orthorhombic La2InGe in Amm2, No. 38, neutral La-site vacancy (V_{La}) (next to 4 Ge and 3 In), pure-element reservoirs, 28-atom supercell by r²SCAN+SOC (remark: doubtful: it includes the strain energy of another functional's geometry) => formation energy 2.9 eV
Nb2Mo2S3Se5 in P3m1 by rVV10 => lattice parameter a 3.381 angstrom, lattice constant c 25.51 angstrom
SmCoGe, film, in (100) orientation,, thickness ≈ 11 Å by DFT (PBEsol) => electron work function 4.3 eV
SrMg4Pd2 in P42/mnm, neutral Pd vacancy, 28-atom cell, from the pure elements by PET-MAD-S 1.6 (machine-learned potential) => formation energy 1.9 eV
rhombohedral Ba2MgAu in R3m, No. 160 by PET-OMat-S (machine-learned potential) (remark: without LO-TO splitting) => highest Γ-point phonon frequency 226 cm^-1
tetragonal TaNbMoMn in P4mm, No. 99, (1 1 0) surface, 11.0-Å-thick slab by r2SCAN meta-GGA (remark: doubtful: the cells may be in different spin or electronic states, so their differences needn't come from the stated change) => surface energy per unit area 2.8 J m-2
cubic FeCo2Ga in Fm-3m, No. 225, Pd atom occupying a Co lattice site (Pd_{Co}), 1 out of 16 by r²SCAN+rVV10 => electronic density of states near the Fermi level (within about 0.4 eV) 0.361 states/eV per atom, spin polarization near E_F -3.96 %, net spin magnetic moment per cell 41.51 μ_B, maximum spin magnetic moment on a single atom 3.009 μ_B
monoclinic Pb3S2Se in P21/m, No. 11, (0 1 0) surface, 8.4-Å-thick slab by HSE06 hybrid DFT => calculated minimum direct energy gap 2.067 eV
cubic RuRh3 in Pm-3m, No. 221, (1 1 1) surface, 8.7-Å-thick slab by optB88-vdW (remark: doubtful: it includes the strain energy of another functional's geometry) => surface energy per unit area 2.4 J m-2
trigonal ordered Cd0.5Hg0.5S0.25Se0.75 in P3m1, No. 156, (11-20) surface, 8.6-Å-thick slab by r2SCAN meta-GGA => surface energy per unit area 0.2 J m-2
orthorhombic Ni5GeAs2 in Immm, No. 71, (0 0 1) surface, 11.2-Å-thick slab by r2SCAN meta-GGA => surface energy per unit area 1.1 J m-2
monoclinic Sn5BiSe6 in C2/m, No. 12, (0 1 0) surface, 6.2-Å-thick slab by vdW-DF-C09 (remark: doubtful: it includes the strain energy of another functional's geometry) => surface energy per unit area 0.6 J m-2
chalcopyrite cadmium germanium arsenide in I-42d, No. 122, Si atom occupying an As lattice site (Si_{As}), 1 out of 16 by rev-vdW-DF2 => substitutional energy 1.1 eV
tetragonal CaCu6Si2 in P4/mmm, No. 123, Pb atom occupying a Si lattice site (Pb_{Si}), 1 out of 8 by DFT (PBEsol) => electronic density of states near the Fermi level (within about 0.4 eV) 0.304 states/eV per atom
delafossite CuGaO2 in R-3m by HSE06 hybrid DFT => calculated widest band gap in the vicinity of the Fermi level 2.428 eV, calculated highest occupied to lowest unoccupied eigenvalue gap 2.428 eV; vs experiment: band gap = 2.55 eV (powder, optical absorption)
SrIr4In6 in I-42m, (001) surface, 10.0 Å film by optB88-vdW => electronic density of states near the Fermi level (within about 0.2 eV) 0.791 states/eV per atom